formula, space group, case, theory, result, expt.
titanium triselenide, P2₁/m, -, r2SCAN+rVV10, magnetic moment 0.00 Bohr magnetons per atom, -
MgAl₂GeN₄, I4̄2m, -, HSE06, computed Eg^dir 4.71 eV, -
Ti5Ga4, P63/mcm, -, PBEsol, magnetic moment 0.00 Bohr magnetons per atom, -
gallium selenide (GaSe₂), P1̄, -, DD-RSH-CAM with spin-orbit coupling, computed energy gap 1.72 eV, -
silver cadmium gallium telluride (AgCdGaTe₃), Cc, -, r2SCAN+rVV10, shear modulus μ 15 GPa; Young's modulus of elasticity 41 GPa, -
strontium cadmium arsenide (Sr₂CdAs₂), Cmc2₁, -, r2SCAN+rVV10, atomic volume 28.5 Å^3/atom, "volume 28.52 Å³/atom (150 K, diffraction)"
ordered In₀.₇₅Al₀.₂₅P, I4̄2m, -, r2SCAN+rVV10, atomic volume 24.1 Å^3/atom, -
thortveitite-type manganese pyrophosphate, -, -, r2SCAN+U, "maximum magnetic moment on an individual atom 4.26 μ_B; saturation magnetisation μ_0M_s 0.00 T; lowest energy among non-FM spin configurations, referenced to FM -2 meV per magnetic atom", -
yttrium copper oxide (Y₂Cu₂O₅), Pna2₁, -, r2SCAN+U, largest altermagnetic splitting between spin-up and spin-down bands 0.07 eV; avg. altermagnetic splitting ΔE_avg 0.005 eV; stabilization energy of the best altermagnetic state over the best non-altermagnetic state 0.2 meV per magnetic atom, -
YAG (YAG), -, -, HSE06, atomic volume 10.8 Å^3/atom, "volume 10.80 Å³/atom (293 K, diffraction)"
orthorhombic GeS, Pnma, (100) surface, r2SCAN+rVV10, surface formation energy 0.25 J/m^2, -
manganese iron silicide (MnFe₃Si₄), R3, -, r2SCAN, formation enthalpy -0.28 eV/atom, -